Calculated properties

crystal & space group & system & functional & remark & result & measured \\
\hline
ordered Sn$_{0.25}$Si$_{0.75}$O$_{2}$ & C2 & +1.5% strain applied along the [010] axis & DFT-PBEsol & - & unit-cell parameter a 7.214 Å; lattice constant b 7.283 Å; c 7.236 Å; D$_{calc}$ 2.891 g/cm^3; average nearest-neighbor distance 1.651 Å; distance from oxygen to the closest atom in its first coordination shell 1.618 Å & - \\
YSc2In2N5 & R-3m & -0.5% biaxial strain in the (0001) plane & DFT-PBE & - & strain energy 0.782 meV/atom; avg. in-plane stress (+ = tension) -2.045 GPa & - \\
In$_{6}$PAs$_{4}$Sb & R3 & -1% strain applied along the [1-100] axis & MACE-MPA-0 (machine-learned potential) & - & strain energy 0.527 meV/atom; uniaxial stress (tension positive) -0.563 GPa & - \\
MgNi4S6 & R-3 & -1.5% uniaxial strain along [0001], other dimensions held & SCAN & - & electronic DOS in a window of about ±0.4 eV centered on the Fermi energy 0.568 states/eV per atom & - \\
VO2(B) & C2/m & +2% biaxial strain in the (100) plane, other dimensions held & DFT-HSE06 & - & magnetization M 0.33 μ_B/atom & - \\
In$_{2}$LaN$_{3}$ & P-3m1 & P-3m1 configuration, 17% heteroatomic pairs & r2SCAN+SOC & - & calculated energy band gap 0.50 eV & - \\
NiCoSi$_{2}$As$_{2}$ & R3m & shear strain of +3.6% between the [1-100] and [11-20] directions & DFT-PBE & - & electronic DOS in a window of about ±0.2 eV centered on the Fermi energy 0.457 states/eV per atom; strain energy 1.375 meV/atom; shearing stress 0.804 GPa & - \\
WTiAs$_{2}$ & Imm2 & +0.5% (010) biaxial strain & DFT-PBEsol & - & strain energy 0.488 meV/atom; avg. in-plane stress (+ = tension) 1.087 GPa & - \\
Li2TaNbO6 & I4mm & +1.5% biaxial strain in the (001) plane, other dimensions held & PET-OMat-S+D3(BJ) (machine-learned potential) & - & strain energy 5.523 meV/atom; avg. in-plane stress (+ = tension) 4.658 GPa & - \\
V2MnFe & P4/mmm & - & SevenNet-l3i5 (machine-learned potential) & without LO-TO splitting & ω$_{max}$(Γ) 283 1/cm & - \\
Al$_{5}$InP$_{6}$ & P3m1 & - & PET-OMAD-S+D3(BJ) (machine-learned potential) & - & Hill shear modulus 39.58 GPa; Hill-averaged Young's modulus 102.7 GPa; elastic modulus C$_{11}$ 145.0 GPa; elastic modulus C$_{12}$ 58.05 GPa; elastic modulus C$_{13}$ 48.68 GPa; elastic modulus C$_{33}$ 157.5 GPa & - \\
ordered InP$_{0.5}$As$_{0.5}$ & R3m & - & DFT-r2SCAN & doubtful: it includes the strain energy of another functional's geometry & enthalpy of formation -0.37 eV per atom & - \\
Li$_{8}$GeO$_{6}$ & P6$_{3}$cm & - & DFT (LDA) & - & m$_{h}$* (harmonic average over directions) 2.216 m₀ & - \\
Mn2SeSO8 & Amm2 & +2% biaxial strain in the (001) plane & DFT-r2SCAN & - & maximum distance from Se to its first-shell neighbors 1.675 Å; strain perpendicular to the (001) plane -1.710 % & - \\
CdSiN$_{2}$ & R3m & -0.5% (0001) biaxial strain & DFT (LDA) & - & strain energy 0.830 meV/atom; avg. in-plane stress (+ = tension) -1.507 GPa & - \\
In2Ga2SSe3 & - & sheet, +1.2% biaxial strain in its plane & PW91 & doubtful & ionisation energy 6.09 eV & - \\
TaP & P-6m2 & - & DFT-PBE & - & electronic DOS in a window of about ±0.2 eV centered on the Fermi energy 0.151 states/eV per atom; Fermi-surface average of v$_{F}$ 4.134 10⁵ m/s & - \\
AuCaAs & P6$_{3}$/mmc & - & DFT-PBEsol & - & lowest zone-center optical phonon frequency (negative if imaginary) -34.87 1/cm & - \\
Cu3Au-type MnPt$_{3}$ & - & without spin polarization & DFT-PBEsol & - & electronic DOS in a window of about ±0.4 eV centered on the Fermi energy 1.985 states/eV per atom & - \\
ZnCdSSe & Pmc2$_{1}$ & +1.2% strain applied along the [010] axis & PBE0@PBE & - & calculated direct gap E$_{g}$,dir 2.714 eV & Cd0.5Zn0.5S0.5Se0.5 (wurtzite, P63mc): band gap = 2.45 eV (film, 300 K, optical transmission) \\
ordered Bi$_{2}$S$_{1.5}$Te$_{1.5}$ & R3m & - & revPBE+D3(BJ) & doubtful: it includes the strain energy of another functional's geometry & enthalpy of formation -0.40 eV per atom & - \\
NbTa$_{2}$CN$_{2}$ & P-6m2 & - & DFT-PBEsol & - & mean atomic volume 10.8 A^3/atom & - \\
ScTlSe2 & R-3m & -3.6% uniaxial strain along [0001] & DFT-r2SCAN & - & mean atomic volume 25.8 A^3/atom & - \\
TaLaBa$_{2}$O$_{6}$ & C2/m & +1% (001) biaxial strain & DFT-PBEsol & - & maximum distance from O to its first-shell neighbors 2.008 Å; strain perpendicular to the (001) plane -1.028 % & - \\
ZnHg$_{2}$MgO$_{4}$ & Pmmm & - & BLYP & - & mean atomic volume 13.4 A^3/atom & - \\
ScAl2As3 & P-6m2 & - & DFT-PBE & - & mean atomic volume 19.3 A^3/atom & - \\
trigonal Hg2Zn2SeSTe2 & P3m1 & - & DFT-HSE06 & - & calculated energy band gap 0.61 eV & - \\
TiLa$_{2}$CaO$_{6}$ & P2$_{1}$/c & - & DFT-r2SCAN & doubtful & m$_{h}$* (harmonic average over directions) 3.123 m₀ & - \\
ZrAl3-type Pd3Tl & I4/mmm & +1% biaxial strain in the (110) plane & MS2 & - & calculated energy band gap 0.00 eV & - \\
Sn$_{8}$AuNi & C222 & - & vdW-DF2 & - & electronic DOS in a window of about ±0.2 eV centered on the Fermi energy 0.432 states/eV per atom & - \\
ReMoW$_{2}$S$_{8}$ & P-6m2 & (0001) in-plane biaxial strain of +2%, no out-of-plane cell relaxation & GFN1-xTB (tight binding) & - & electronic DOS in a window of about ±0.4 eV centered on the Fermi energy 0.220 states/eV per atom & - \\
Ni$_{3}$PtCo$_{3}$W & P-4m2 & -1% strain applied along the [110] axis & DFT-r2SCAN & - & electronic DOS in a window of about ±0.2 eV centered on the Fermi energy 0.802 states/eV per atom; spin polarisation of the electronic states near the Fermi level -29.26 %; largest single-site spin moment (m$_{max}$) 1.656 μB; strain energy 1.066 meV/atom; uniaxial stress (tension positive) -2.576 GPa & - \\